## KSr2InBr6 (space group R3), neutral Sr vacancy (site 1 of 2), 30-atom cell, from the pure elements
vdW-DF-cx results
remark: doubtful: it includes the strain energy of another functional's geometry
formation energy: 5.22 eV

## monoclinic Sc2Zr3C4 (space group C2/m, No. 12), Nb dopant on a Zr site (6-fold site), 1/9 substitution
PET-OMat-S (machine-learned potential) results
energy of substitution: 0.22 eV

## orthorhombic MgCd2Zn3Te6 (space group Pmm2, No. 25), neutral Cd antisite on the Te site (site 3 of 6), 24-atom simulation cell
WC results
theoretical largest spacing between adjacent energy levels near the Fermi level: 0.782 eV
theoretical HOMO-LUMO gap: 0.000 eV

## monoclinic ZrTaC(110) surface (space group C2/m, No. 12), 12.1 Å thin film
PET-MAD-S 1.6 (machine-learned potential) results
specific surface energy: 2.93 J/m2

## monoclinic CaMgCu4Si2Se6Te2 (space group Cm, No. 8)
DFT-LDA results
average electron effective mass: 0.12 m_e

## orthorhombic In2Ga3As2Sb3(100) surface (space group Imm2, No. 44), 8.6 Å thin film
TASK results
CBM depth below vacuum: 3.62 eV

## tetragonal Ti2Co2Pd(101) surface (space group P4/mbm, No. 127), 7.9 Å thin film
EAM (force field) results
specific surface energy: 1.61 J/m2

## tetragonal VMoNi12InGa (space group I4mm, No. 107)
GGA-PBEsol results
mean atomic volume: 11.4 A^3/atom

## Ti4InSnC2 (space group P-6m2), (11-20) surface, 4.7 Å film
HSE12s results
theoretical VBM–CBM gap: 0.00 eV

## orthorhombic Sc5Co2Ag (space group Fmmm, No. 69), neutral Ag monovacancy, 32-atom simulation cell
r2SCAN meta-GGA results
electronic density of states near the Fermi level (within about 0.4 eV): 0.958 states/eV per atom

## orthorhombic FePt3Ni4(010) surface (space group Immm, No. 71), 9.4 Å thin film
HSE06 hybrid DFT results
remark: doubtful: it includes the strain energy of another functional's geometry
specific surface energy: 1.88 J/m2

## Ba3Pd2Ge4, (110) film, about 8 Å thick (on the ordered crystal's own axes), with Pt for the outermost Pd
rev-vdW-DF2 results
vacuum work function: 3.36 eV

## hexagonal Pd3Ag(0001) surface (space group P6_3/mmc, No. 194), 9.1 Å thin film
GGA-PBEsol results
vacuum work function: 5.19 eV

## AgTl3Te2 (space group P21/c), Pb substituting for Tl (12-fold site), 1 in 12
r2SCAN+rVV10 results
energy of substitution: 0.75 eV

## tetragonal Ba2Rh (space group P4_2/mnm, No. 136)
MS-PBEl results
electronic density of states near the Fermi level (within about 0.2 eV): 1.032 states/eV per atom

## cubic Ir7Zn (space group Fm-3m, No. 225), neutral C in an interstitial position, 32-atom simulation cell, Ir-rich chemical potentials
HSE06 hybrid DFT results
remark: doubtful: it includes the strain energy of another functional's geometry
formation energy: 1.10 eV

## Y2CF2, (11-20) slab, approximately 7 Å thick, indexed in the ordered unit cell, with Lu on the outermost Y sites
HSEsol results
theoretical VBM–CBM gap: 1.94 eV

## triclinic Nb5Mo5Si6 (space group P1, No. 1)
BEEF-vdW results
electronic density of states near the Fermi level (within about 0.4 eV): 0.593 states/eV per atom

## rhombohedral ordered ScTe0.5Se0.5(11-20) surface (space group R-3m, No. 166), 13.8 Å thin film
GGA-PBEsol results
specific surface energy: 0.88 J/m2

## tetragonal Au5Ni4 (space group I4/mmm, No. 139)
SevenNet-0 (machine-learned potential) results
remark: doubtful: it relaxed to a cell whose proportions differ from the given one's by over 8%
elastic modulus C44: 35.57 GPa
maximum phonon frequency at Γ (simulation cell): 173.2 1/cm
ν_H: 0.429
speed of sound (longitudinal, polycrystalline): 3.492 km/s
transverse elastic wave velocity in the polycrystal: 1.230 km/s
Debye characteristic temperature from elastic data: 168.9 K

## hexagonal Mg3Y3CuGe2 (space group P-62m, No. 189), neutral Cu antisite on the Y site, 27 atoms per supercell, pure elements as reference
PET-OMat-S (machine-learned potential) results
formation energy: 2.71 eV

## rhombohedral Sc4Au3In (space group R-3m, No. 166)
r2SCAN meta-GGA results
ΔE_f: -0.79 eV atom⁻¹

## CoPd3 (space group P4/mmm)
r2SCAN meta-GGA results
magnetic moment: 0.75 Bohr magnetons per atom
measured: CoPd3 (alloy, Fm-3m): saturation moment per atom 0.85 μB (magnetic induction)

## trigonal LaAlSi2(11-20) surface (space group P-3m1, No. 164), 4.2 Å thin film
HISS+SOC results
theoretical VBM–CBM gap: 0.00 eV